DFT results

## BaMn4O8 (barium manganese oxide) [I4/m, #87]
DFT (r2SCAN) results
formation energy: -2.23 eV atom⁻¹

## Ag2MnF6 [P-31m]
r²SCAN+U results
remark: the magnetic order is undecided
largest local moment: 2.63 μ_B
Js: 0.28 T
ferromagnetic stabilization energy relative to the lowest competing magnetic order: 0.0 meV per magnetic atom

## CsAgF2 [P4/nmm]
hybrid DFT (HSE06) results
calculated smallest direct band-gap energy Eg,dir: 3.95 eV

## RbVCl3 (rubidium vanadium chloride) [P63/mmc, #194]
DFT (r2SCAN) results
magnetic moment per atom: 0.00 μB/atom

## LuMnB4 [Cmmm]
DFT (r2SCAN) results
formation energy: -0.69 eV atom⁻¹

## AgI (silver iodide) [P3m1, #156]
HSEsol results
calculated bandgap: 1.41 eV
observed: AgI (P63mc): band gap = 2.8 eV

## BiSn2Se2Br3 [Cmc21, #36]
r²SCAN+rVV10 results
V/N: 31.4 A^3/atom

## BaLaScHfO6 [F-43m, #216]
DFT (r2SCAN) results
V/N: 14.0 A^3/atom

## Mg3CrN4 (magnesium chromium nitride) [I-42m, #121]
hybrid DFT (HSE06) results
calculated smallest direct band-gap energy Eg,dir: 3.20 eV

## intermetallic Zr2Pt3Ga2 [P63/mmc, #194]
DFT-PBE results
formation energy: -0.94 eV atom⁻¹

## MnIrGe (manganese iridium germanide) [P-62m, #189]
DFT (r2SCAN) results
V/N: 15.0 A^3/atom

## ErAgTe2 (erbium silver telluride) [P3m1, #156]
optB86b-vdW results
crystallographic density Dx: 7.12 g/cc
signed distance to the hull of all other phases (positive above): 48 meV/atom
observed: density = 7.8 g/cm³ (trigonal, CuScS2 type, single crystal, X-ray)

## V5SnB2 (vanadium tin boride) [I4/mcm, #140]
DFT-PBE results
shear modulus G: 110 GPa
modulus of elasticity in tension: 272 GPa

## intermetallic LaIrPb [P-62m, #189]
DFT (r2SCAN) results
shear modulus G: 29.4 GPa
modulus of elasticity in tension: 81 GPa

## Cd2(OH)4·3H2O [C2]
r²SCAN+D3 results
V/N: 8.6 A^3/atom

## K2OsI6 [I4/mmm]
r²SCAN+rVV10 results
magnetic moment per atom: 0.00 μB/atom

## Tl4TeO5 [P-1, #2]
G0W0@r²SCAN results
offset of the lowest direct bandgap above the fundamental bandgap in one-shot GW before excitonic corrections: 0.11 eV

## PdS6Br2 [P-1, #2]
HSE06 with spin-orbit coupling results
difference between the direct and fundamental band gaps (HSE06+SOC): 0.00 eV
spin–orbit lowering of the HSE06 gap Eg: 0.00 eV

## intermetallic LiAu3 [Pm-3m, #221]
DFT (r2SCAN) results
crystallographic density Dx: 15.15 g/cc
signed distance to the hull of all other phases (positive above): -29 meV/atom
density of states at the Fermi energy: 0.28 per eV per atom

## NiO2 [P42/mnm], no spin
r²SCAN+rVV10 results
formation energy: -0.82 eV atom⁻¹

## CsCrWCl6 (cesium chromium tungsten chloride) [Cm, #8]
hybrid DFT (HSE06) results
calculated bandgap: 2.71 eV

## Mn3CBi [Pm-3m, #221]
DFT (r2SCAN) results
remark: the magnetic order is undecided
magnetic moment per atom: 0.00 μB/atom

## double perovskite Sr2NiUO6
r²SCAN+U results
calculated smallest direct band-gap energy Eg,dir: 1.71 eV

## Cr2MnCoP2 [Pmc21]
DFT (r2SCAN) results
V/N: 11.6 A^3/atom